Within r2SCAN, Pd5ScSn [P4/mmm] is found to have a cell volume per atom of 17 Å3/atom. Within HSE06, MgGeAs2 [I-42d] is found to have a cell volume per atom of 25 Å3/atom. Cs3CuLi2Te3 [Cmme] was studied in HSE06+D3, where its cell volume per atom equals 31 Å3/atom. B4Ta2V [Immm] was studied in r2SCAN, where its cell volume per atom equals 10 Å3/atom. Bi4CsSeTi3 [P6/mmm] was studied in r²SCAN+rVV10, where its cell volume per atom equals 29 Å3/atom. Ge3Li2Pr2 [Cmcm] was studied in r2SCAN, where its cell volume per atom equals 21 Å3/atom. Measurements on Ge3Li2Pr2 (Cmcm) find a volume of 20.53 Å³/atom (200 K, diffraction). Co3Rh4Ge [I4/mmm] was studied in r2SCAN, where its cell volume per atom equals 13 Å3/atom. MgO4SiZn [Imma] was studied in r2SCAN, where its cell volume per atom equals 10 Å3/atom. Ge2HfSbTeTi [P4/nmm] was studied in r²SCAN+rVV10, where its cell volume per atom equals 20 Å3/atom. Within r²SCAN+rVV10, AgHfIrS4 [Imma] is found to have a cell volume per atom of 20 Å3/atom. Within r2SCAN, In2Al4O9 [P-3c1] is found to have a cell volume per atom of 10 Å3/atom. Within r2SCAN, delta-Al3Ni2 is found to have a cell volume per atom of 14 Å3/atom.